Q: What does non-SCC DFTB+LJ (tight binding) give for a nanosheet of BN (P$\bar{6}$m2) (1 layer)?
A: The hole mass (harmonic mean over directions) is 0.641 m_e.

Q: What does DFT-r2SCAN give for the (11-20) surface of InAl2As3 (P3m1) (6.2 Å film)?
A: The surface energy is 0.76 J/m2.

Task: estimate the DFT-PBEsol result for Mn-site Ti (Ti$_{Mn}$) in MnAuSb (F$\bar{4}$3m) (1 in 8) (remark: not the ground state).
Answer: substitution energy -0.61 eV

Q: What does DFT-r2SCAN give for Re-site Ru (Ru$_{Re}$) (site 2 of 4) in MoRe$_2$Se$_4$ (P1) (1 in 8)?
A: The lattice constant a is 6.706 Å, the lattice constant b is 6.751 Å, the lattice constant c is 6.733 Å, the mean distance from the doped site to its 9 nearest neighbours is 2.612 Å and the change in volume per atom is 0.004 %.

Q: What does DFT-PBE give for the (110) facet of chalcopyrite CuInSe$_2$ (I$\bar{4}$2d) (8.3 Å film)?
A: The ionization energy is 5.02 eV.
Measurements on CuInSe2 (I-42d) find an ionisation energy of 5.65 eV (single crystal, (011) face, photoelectron spectroscopy).

Task: estimate the DFT-PBEsol result for Al-site Sn (Sn$_{Al}$) in In$_2$GaAlN$_4$ (P3m1) (1 in 4).
Answer: substitution energy 3.18 eV

Q: What does DFT-PBE give for the (11$\bar{2}$0) facet of TiMoN$_2$ (P$\bar{6}$m2) (4.3 Å film)?
A: The mean distance to the nearest neighbour is 1.978 Å, the distance between the film's outermost nuclei is 2.811 Å and the shortest distance between two atoms is 1.934 Å.

Q: What does BLYP+D3(BJ) give for In$_6$Al$_2$P$_6$SbAs (Cm)?
A: The hole mass (harmonic mean over directions) is 0.157 m_e and the energy of mixing from In3AlP3As and In3AlP3Sb in the Aem2 structure is 2.899 meV/atom.

Q: What does PET-OMAD-S (machine-learned potential) give for the (110) facet of Ta$_2$Nb$_4$C$_3$ (C2/m) (8.9 Å film)?
A: The surface energy is 2.99 J/m2.

Task: estimate the DFT-PBE result for the (010) facet of ZrTiN (Cmmm) (3.8 Å film).
Answer: mean distance to the nearest neighbour 2.115 Å, distance between the film's outermost nuclei 2.887 Å and shortest distance between two atoms 2.084 Å

Q: What does DFT-PBEsol give for wurtzite CuH?
A: The energy of formation is 0.08 eV/atom.
In the lab, CuH (P63mc) shows a formation enthalpy of 5.1 kcal/mol (298 K).

Task: estimate the PBE+D3 result for vacancy-ordered double perovskite Cs2SnCl6 (Fm-3m).
Answer: volume 33.5 Å³/atom
As measured, Cs2SnCl6 (Fm-3m) has a volume of 30.97 Å³/atom (diffraction).

Q: What does PBE+D3(BJ) give for Ta$_2$Mo$_2$S$_5$Te$_3$ (Cm)?
A: The lattice constant a is 26.35 Å, the lattice constant b is 3.265 Å and the lattice constant c is 5.801 Å.

Task: estimate the DFT (LDA) result for a nanosheet of 2H-MoTe$_2$ (2 layers).
Answer: ionization energy 5.00 eV
Experiment gives MoTe2 (P63/mmc) an ionisation energy of 4.9 eV ((0001) face, photoemission).

Task: estimate the DFT-PBEsol result for the (11$\bar{2}$0) facet of Mo$_2$Co$_2$NiSi$_4$ (P3m1) (7.5 Å film).
Answer: surface energy 2.20 J/m2

Task: estimate the RPBE result for the (110) surface of antifluorite Li2S (Fm-3m) (6.0 Å film).
Answer: ionization energy 4.99 eV